With HSE06+BSE, we obtain for hexagonal phosphorus(V) fluoride in P6<sub>3</sub>/mmc (at 0.5 GPa) an E<sub>B</sub> of the lowest-lying direct exciton of 3.736 eV, an energy of the first bright exciton of 7.258 eV and a n(589 nm) with excitonic effects of 1.395.
Calculations on NaAg2ScCl6 in R-3 with HSE06+BSE yield an E<sub>B</sub> of the lowest-lying direct exciton of 0.991 eV, an energy of the first bright exciton of 3.766 eV and a n(589 nm) with excitonic effects of 2.053.
Calculations on rhombohedral ClCsF<sub>6</sub> in R-3 (+0.8% biaxial strain in the (0001) plane) with HSE06+BSE yield an E<sub>B</sub> of the lowest-lying direct exciton of 3.002 eV and an energy of the first bright exciton of 2.467 eV.
With HSE06+BSE, we obtain for TaPO5 in P4/nmm an E<sub>B</sub> of the lowest-lying direct exciton of 1.529 eV, an energy of the first bright exciton of 5.130 eV and a n(589 nm) with excitonic effects of 1.963.
Calculations on rhombohedral LuAP in R32 with HSE06+BSE (remark: doubtful) yield an E<sub>B</sub> of the lowest-lying direct exciton of 0.627 eV, an energy of the first bright exciton of 5.525 eV and a n(589 nm) with excitonic effects of 2.004. Measurements on LuAlO3 (Pnma) find a refractive index of 1.94 (single crystal, at 365 nm, Ce-activated).
With HSE06+BSE, we obtain for monoclinic AlLiO<sub>8</sub>Se<sub>2</sub> in C2/m an E<sub>B</sub> of the lowest-lying direct exciton of 1.745 eV, an energy of the first bright exciton of 4.218 eV and a n(589 nm) with excitonic effects of 1.799.
With HSE06+BSE, we obtain for orthorhombic ClCsO<sub>2</sub> in Cmcm an E<sub>B</sub> of the lowest-lying direct exciton of 3.112 eV.
With HSE06+BSE, we obtain for orthorhombic magnesium niobate in Amm2 (on the lattice of MgV2O6) an E<sub>B</sub> of the lowest-lying direct exciton of 1.850 eV, an energy of the first bright exciton of 3.154 eV and a n(589 nm) with excitonic effects of 1.911.
With HSE06+BSE, we obtain for zircon-type LuVO4 in I41/amd (+2% uniaxial strain along [110]) (remark: doubtful) an E<sub>B</sub> of the lowest-lying direct exciton of 1.049 eV and a n(589 nm) with excitonic effects of 2.194.
Calculations on AlInSi2O7 in C2 with HSE06+BSE yield an E<sub>B</sub> of the lowest-lying direct exciton of 0.563 eV, an energy of the first bright exciton of 4.925 eV and a n(589 nm) with excitonic effects of 1.829.
With HSE06+BSE, we obtain for rhombohedral cesium nitrate in R3m an E<sub>B</sub> of the lowest-lying direct exciton of 4.496 eV.
Calculations on monoclinic STO in P2<sub>1</sub>/m (-1.5% uniaxial strain along [001]) with HSE06+BSE yield an E<sub>B</sub> of the lowest-lying direct exciton of 1.816 eV, an energy of the first bright exciton of 4.375 eV and a n(589 nm) with excitonic effects of 1.952. In the lab, unstrained SrTiO3 (Pm-3m) shows a refractive index of 2.2907 (at 1400 nm).
With G0W0+BSE, we obtain for MgPbF6 in R-3 an E<sub>B</sub> of the lowest-lying direct exciton of 2.624 eV, an energy of the first bright exciton of 5.143 eV and a n(589 nm) with excitonic effects of 1.490.
With HSE06+BSE, we obtain for rhombohedral Ba<sub>2</sub>LaNbO<sub>6</sub> in R-3 (-1.6% biaxial strain in the (0001) plane) (remark: doubtful) an E<sub>B</sub> of the lowest-lying direct exciton of 0.660 eV, an energy of the first bright exciton of 4.321 eV and a n(589 nm) with excitonic effects of 2.233.
Calculations on trigonal F<sub>6</sub>InNaSr in P312 with HSE06+BSE yield an E<sub>B</sub> of the lowest-lying direct exciton of 2.333 eV, an energy of the first bright exciton of 5.588 eV and a n(589 nm) with excitonic effects of 1.507.
Calculations on monoclinic NOP in Cc (-1.5% biaxial strain in the (001) plane) with HSE06+BSE yield an E<sub>B</sub> of the lowest-lying direct exciton of 1.445 eV, an energy of the first bright exciton of 6.094 eV and a n(589 nm) with excitonic effects of 1.864.
Calculations on rhombohedral F<sub>4</sub>HLi<sub>5</sub> in R-3m (+3% biaxial strain in the (0001) plane) with HSE06+BSE yield an E<sub>B</sub> of the lowest-lying direct exciton of 1.826 eV, an energy of the first bright exciton of 5.099 eV and a n(589 nm) with excitonic effects of 1.596.
Calculations on cubic lithium hexafluorotantalate in Fm-3m (on the lattice of LiVF6) with HSE06+BSE yield an E<sub>B</sub> of the lowest-lying direct exciton of 3.738 eV, an energy of the first bright exciton of 5.616 eV and a n(589 nm) with excitonic effects of 1.530.
Calculations on tetragonal BeCN<sub>2</sub> in I-4m2 with HSE06+BSE yield an E<sub>B</sub> of the lowest-lying direct exciton of 1.225 eV and a n(589 nm) with excitonic effects of 2.033.
With G0W0+BSE, we obtain for orthorhombic sulphur dioxide in Aea2 an E<sub>B</sub> of the lowest-lying direct exciton of 3.637 eV, an energy of the first bright exciton of 4.000 eV and a n(589 nm) with excitonic effects of 1.563. Experiment gives SO2 (Aea2) a refractive index of 1.48 (film, at 670 nm, 85 K, two-angle laser interferometry).
Calculations on CaHSCl in P63mc (on the lattice of SrHSCl) with HSE06+BSE yield an E<sub>B</sub> of the lowest-lying direct exciton of 1.229 eV, an energy of the first bright exciton of 4.400 eV and a n(589 nm) with excitonic effects of 1.888.
With HSE06+BSE, we obtain for Sr2CdO3 in P-3m1 (on the lattice of Ca2CdO3) an E<sub>B</sub> of the lowest-lying direct exciton of 0.560 eV and a n(589 nm) with excitonic effects of 2.133.
Calculations on trigonal AlB<sub>7</sub>N<sub>8</sub> in P3m1 with HSE06+BSE yield an E<sub>B</sub> of the lowest-lying direct exciton of 0.829 eV, an energy of the first bright exciton of 5.276 eV and a n(589 nm) with excitonic effects of 2.152.
With HSE06+BSE, we obtain for Sr2TeI2 in P-3m1 an E<sub>B</sub> of the lowest-lying direct exciton of 0.650 eV, an energy of the first bright exciton of 3.449 eV and a n(589 nm) with excitonic effects of 2.383.
Calculations on rhombohedral Ba<sub>2</sub>CuFO<sub>2</sub> in R-3m (+2% biaxial strain in the (0001) plane) with HSE06+BSE yield an E<sub>B</sub> of the lowest-lying direct exciton of 1.255 eV and an energy of the first bright exciton of 2.542 eV.
Calculations on trigonal sodium hexafluorostannate in P-31m with HSE06+BSE yield an E<sub>B</sub> of the lowest-lying direct exciton of 3.060 eV, an energy of the first bright exciton of 5.153 eV and a n(589 nm) with excitonic effects of 1.455.
Calculations on hexagonal boron nitride in P-6m2 (+0.5% uniaxial strain along [0001]) with HSE06+BSE yield an E<sub>B</sub> of the lowest-lying direct exciton of 0.695 eV, an energy of the first bright exciton of 5.117 eV and a n(589 nm) with excitonic effects of 2.175. Measurements on unstrained BN (hexagonal, P63/mmc) find an exciton binding energy of 130 meV. Measurements on unstrained BN (phase not stated) find a refractive index of 2.1.
Calculations on delafossite CuAlO2 in R-3m (+3% biaxial strain in the (10-10) plane, other dimensions held) with HSE06+BSE (remark: doubtful: the reference from which the result counts may be unsound) yield an E<sub>B</sub> of the lowest-lying direct exciton of 0.900 eV.
With HSE06+BSE, we obtain for trigonal BiCl<sub>6</sub>In in P312 an E<sub>B</sub> of the lowest-lying direct exciton of 1.180 eV, an energy of the first bright exciton of 3.875 eV and a n(589 nm) with excitonic effects of 2.073.
With HSE06+BSE, we obtain for Rb2ZrBr6 in Fm-3m (on the lattice of Rb2ZrCl6) an E<sub>B</sub> of the lowest-lying direct exciton of 1.175 eV and an energy of the first bright exciton of 2.921 eV.
Calculations on cubic strontium hexafluorogermanate in Fm-3m with HSE06+BSE yield an E<sub>B</sub> of the lowest-lying direct exciton of 3.216 eV, an energy of the first bright exciton of 6.416 eV and a n(589 nm) with excitonic effects of 1.418.
With HSE06+BSE, we obtain for rhombohedral BN<sub>2</sub>Sc in R3m an E<sub>B</sub> of the lowest-lying direct exciton of 0.330 eV, an energy of the first bright exciton of 2.820 eV and a n(589 nm) with excitonic effects of 2.789.